## CaPt3 (Pm-3m)
r²SCAN results
density: 15.43 g/cm³
energy above competing phases: 191 meV/atom
cohesive energy: 5.41 eV/atom
states at Fermi level: 1.00 per eV per atom

## zinc-blende GaAs (F-43m)
r2SCAN+rVV10 results
density: 5.34 g/cm³
energy above competing phases: -441 meV/atom
cohesive energy: 3.49 eV/atom
experimental value: density 5.32 g/cm³ (semi-insulating), cohesive energy 146 kcal/mol

## TiIrGe (Pnma), interstitial O
r²SCAN results
binding energy of one added O atom: 1.68 eV
volume that one added O atom takes up: 9.1 Å³
change of the cell's net moment with one O atom added: 0.00 μB

## CaMg2AsP (P3m1)
r²SCAN results
net magnetic moment: 0.00 μB per atom

## Li6Zn2P (10-11) surface (P-3m1)
r²SCAN results
remark: perhaps lowered by a distortion
surface energy: 0.67 J/m²

## Eu3(BO3)2 (C2/c)
r²SCAN results
formation energy: -3.04 eV per atom

## SnS (Ama2)
r2SCAN+rVV10 results
volume: 24.4 Å³ per atom
experimental value: SnS (Pnma): volume 24.54 Å³/atom (diffraction)

## Ti2Mo2GaC3 (0001) surface (P63/mmc)
r²SCAN results
surface energy: 2.40 J/m²